Calculated properties

cubic Br3 Cd3 Sb1 in Pm-3m was studied in optB88-vdW, where its average volume per atom equals 29.3 Å³ per atom.
Within AM05+SOC, B2 IrAl (at 16 GPa) is found to have an average volume per atom of 12.6 Å³ per atom.
orthorhombic Ag1 Co1 W2 in Pmm2 (at 4 GPa) was studied in EAM (force field), where its average volume per atom equals 15.6 Å³ per atom.
tetragonal Br1 O1 Sb1 in P4/nmm was studied in optB88-vdW, where its average volume per atom equals 20.7 Å³ per atom.
orthorhombic Ta1 W7 in Immm was studied in GAM, where its average volume per atom equals 16.2 Å³ per atom.
orthorhombic Cd2 Mg2 S3 Se1 in Cmm2 was studied in GAM, where its average volume per atom equals 25.9 Å³ per atom.
monoclinic Mo2 Nb1 O8 in C2/m was studied in MACE-MPA-0 (machine-learned potential), where its average volume per atom equals 16.6 Å³ per atom.
Within r²SCAN, rhombohedral Al4 C5 Zr2 in R-3m (-0.75% biaxial strain in the (10-10) plane) is found to have an average volume per atom of 11.9 Å³ per atom. Experimentally, unstrained Al4 C5 Zr2 (R3m) has a volume of 11.86 Å³/atom (diffraction).
Within r2SCAN+D3(BJ), triclinic C8H5ClN4 in P-1 is found to have an average volume per atom of 11.0 Å³ per atom. When it is measured, the volume is 11.48 Å³/atom (187 K, diffraction).
CsVN2 in Fd-3m (+0.5% uniaxial strain along [110]) was studied in HSE, where its average volume per atom equals 17.8 Å³ per atom.
Within HSE, tetragonal In3 Zr1 in I4/mmm is found to have an average volume per atom of 22.3 Å³ per atom.
CaPdPtGe2 in I-4m2 was studied in HSE, where its average volume per atom equals 18.9 Å³ per atom.
monoclinic Sc2 Si1 Te5 Y3 in C2/m (-1.6% biaxial strain in the (010) plane) was studied in r2SCAN+D3(BJ), where its average volume per atom equals 28.3 Å³ per atom.
Within vdW-DF2, MoF6 in P-31m (at 0.5 GPa) is found to have an average volume per atom of 14.1 Å³ per atom. Experimentally, MoF6 (Pnma) at ambient pressure has a volume of 14.21 Å³/atom (diffraction).
monoclinic Ge1 Sc4 Se2 Si1 in P2/m was studied in GGA-PBEsol, where its average volume per atom equals 19.9 Å³ per atom.
Within PET-OMat-S (machine-learned potential), trigonal As2 Ca1 Ce1 Pd2 in P-3m1 is found to have an average volume per atom of 21.2 Å³ per atom.